Calculated properties

TiV₂Mo (#216), (110) face, thickness t = 8.6 Å by HSEsol+SOC => computed energy band gap 0.0 eV
K₂ThAu₂Te₄ (#12) by revTPSS => computed energy band gap 0.9 eV
Bi2AsS (R-3m) by TM => computed energy band gap 0.0 eV
BaSrZnAl (#160), (112̄0) face, thickness t = 4.5 Å by HSE12 => computed energy band gap 0.0 eV
Zr₃TiVN₅ (#44), (010) face, thickness t = 8.9 Å by HSE06 (remark: not the ground state) => computed energy band gap 0.0 eV
TaNbSn (I4mm), (100) surface, 3.5 Å film by HSE06 => computed energy band gap 0.0 eV
Al₃Sc₆In₂GaN₁₂ (#2) by HSE06 => computed energy band gap 2.5 eV
Ba₃MnN₃ (#176), (0001) face, thickness t = 10.9 Å by PBEsol => computed energy band gap 0.0 eV
NiIn₃ (#136), (100) face, thickness t = 10.1 Å by HSE06 => computed energy band gap 0.0 eV
TaW₂ (#12) by OFR2 => computed energy band gap 0.0 eV
CsRbY₂Se₄ (#187), (112̄0) face, thickness t = 8.4 Å by N12-SX => computed energy band gap 3.1 eV
YTe2 (P4/nmm), (100) surface, 11.0 Å film by r2SCAN+SOC => computed energy band gap 0.0 eV
strontium stannate (#74) by HSE06 => computed energy band gap 3.4 eV; vs expt.: SrSnO3 (Pnma): band gap 4.1 eV
Pd₄In₃Al (#123) by HSE12 => computed energy band gap 0.0 eV
Rb₄AlIn₂GaAs₄O₂ (#1) by PBEsol => computed energy band gap 1.0 eV
ScTeI (Pmmn), sheet, 1 layer by HISS => computed energy band gap 1.9 eV